Calculated properties

Rb3SrNp2O9 (space group P3m1); r2SCAN+U; volume: 16.9 Å³ per atom
Y2CuGa (space group P4/mmm); r2SCAN meta-GGA; volume: 21.9 Å³ per atom
NaScB14 (space group Imma); r2SCAN meta-GGA; volume: 8.2 Å³ per atom
AuSb (space group P63/mmc); r2SCAN meta-GGA; volume: 23.7 Å³ per atom
TlCuRhBr6 (space group C2); r2SCAN+rVV10; volume: 29.2 Å³ per atom
Zr2SbAs (space group R3m); r2SCAN meta-GGA; volume: 22.4 Å³ per atom
Sr2ScAg3Sb4 (space group P-4m2); r2SCAN+rVV10; volume: 26.7 Å³ per atom
Ca4RuIr2 (space group C2/m); r2SCAN meta-GGA; volume: 22.9 Å³ per atom
KAu(SO4)2 (space group C2/c); r2SCAN meta-GGA; volume: 14.1 Å³ per atom [experiment: volume 13.87 Å³/atom (diffraction)]
LiGd2RuO6 (space group P21/c); r2SCAN meta-GGA; volume: 11.5 Å³ per atom
CsRb2Pa3S8 (space group Cm); r2SCAN+rVV10; volume: 33.6 Å³ per atom
K2MgSnSe4 (space group I-42m); r2SCAN+rVV10; volume: 27.5 Å³ per atom
Fe3Al (space group P63/mmc); r2SCAN meta-GGA; volume: 12.2 Å³ per atom
Ca3Cu2Zn (space group P4/mmm); r2SCAN meta-GGA; volume: 22.8 Å³ per atom
BaHTe (space group R3m); r2SCAN+rVV10; volume: 29.3 Å³ per atom
RbK2AgBr4 (space group Cmcm); r2SCAN+rVV10; volume: 34.4 Å³ per atom